First-principles data

We ran PBEsol on monoclinic Mg$_3$ZnO$_4$ (#12) (C2/m configuration, 42% heteroatomic pairs) and found that its atomic volume is 9 Å³ per atom.
We ran PBE+D3(BJ) on monoclinic Bi$_2$Sb$_2$S$_3$Te$_3$ (#8) ((010)-plane biaxial strain: -1%) and found that its atomic volume is 28 Å³ per atom.
When tetragonal Ba₂RuSnO₆ (No. 123) is calculated with SevenNet-0 (machine-learned potential) (remark: not the ground state), the atomic volume is 14 Å³ per atom.
We ran LDA on tetragonal SnPbSeTe (#123) (+3% [001] uniaxial strain) and found that its atomic volume is 30 Å³ per atom.
When karrooite (magnesium dititanate) ((001)-plane biaxial strain: +2%) is calculated with rigid-ion Morse (force field), the atomic volume is 12 Å³ per atom. In experiments on unstrained MgTi2O5 (Cmcm), the volume is 11.37 Å³/atom (diffraction).
When monoclinic NbO$_2$ (niobium dioxide) (#12) is calculated with MACE-MPA-0 (machine-learned potential), the atomic volume is 14 Å³ per atom. Experiment gives NbO2 (I41/a) a volume of 11.69 Å³/atom (diffraction).
When hexagonal CsNiCl$_3$ (cesium nickel chloride) (#194) (-1.2% [0001] uniaxial strain) is calculated with PBEsol, the atomic volume is 25 Å³ per atom. As measured, unstrained CsNiCl3 (P63/mmc) has a volume of 25.93 Å³/atom (100 K, diffraction).
When trigonal PbNbCSn (#156) is calculated with PET-MAD-S 1.6 (machine-learned potential), the atomic volume is 21 Å³ per atom.
We ran PBEsol on tetragonal Sr$_2$TiZrO$_6$ (#123) (external pressure of 1.5 GPa) and found that its atomic volume is 13 Å³ per atom.
When orthorhombic Ag$_2$HfMoF$_{12}$ (#65) (external pressure of 6 GPa) is calculated with rev-vdW-DF2 (remark: doubtful), the atomic volume is 13 Å³ per atom.
When hexagonal CoAl (cobalt aluminide) (#187) is calculated with PBE, the atomic volume is 12 Å³ per atom.
We ran PBE on orthorhombic SnGeO$_4$ (#31) ((010)-plane biaxial strain: -3%) and found that its atomic volume is 11 Å³ per atom.
When 4H-silver (#194) (+1.5% [1-100] uniaxial strain) is calculated with PBEsol, the atomic volume is 17 Å³ per atom. In experiments on unstrained Ag (P63/mmc), the volume is 18.04 Å³/atom (diffraction).
When trigonal Al$_3$NPSb (#156) is calculated with PBEsol, the atomic volume is 19 Å³ per atom.
We ran SevenNet-l3i5 (machine-learned potential) on MgCd2S3 (P63mc) (at 4.5 GPa) and found that its atomic volume is 23 Å³ per atom.
We ran PBE on tetragonal Pb$_2$HfTiO$_6$ (#99) (external pressure of 10 GPa) and found that its atomic volume is 13 Å³ per atom.
We ran rev-vdW-DF2 on tetragonal InScPBr (#99) and found that its atomic volume is 28 Å³ per atom.
We ran r2SCAN on orthorhombic Zr$_3$TiO$_8$ (#25) and found that its atomic volume is 11 Å³ per atom.
When tetragonal ZrO$_2$ (zirconia) (#137) (+0.8% [100] uniaxial strain) is calculated with rigid-ion Morse (force field), the atomic volume is 11 Å³ per atom. When unstrained ZrO2 (P42/nmc) is measured, the volume is 11.13 Å³/atom (diffraction).
We ran r²SCAN+D3(BJ) on arsenolite (arsenic trioxide) (#227) (remark: doubtful: two programs disagree under rev-vdW-DF2) and found that its atomic volume is 16 Å³ per atom. In experiments on it, the volume is 16.98 Å³/atom (diffraction).
We ran PBEsol on tetragonal ZrAu$_2$ (#139) and found that its atomic volume is 18 Å³ per atom.
We ran SevenNet-0 (machine-learned potential) on orthorhombic Hf$_2$TaNbN$_4$ (#25) and found that its atomic volume is 11 Å³ per atom.
We ran PET-OMAD-S (machine-learned potential) on monoclinic GaAl$_3$As$_4$ (#9) and found that its atomic volume is 23 Å³ per atom.
When MnP-type nickel monosilicide (#62) (+1% [001] uniaxial strain) is calculated with PET-OMat-S (machine-learned potential) (remark: doubtful: it relaxed to a cell whose proportions differ from the given one's by over 8%), the atomic volume is 12 Å³ per atom. When unstrained NiSi (Pnma) is measured, the volume is 12.10 Å³/atom (diffraction).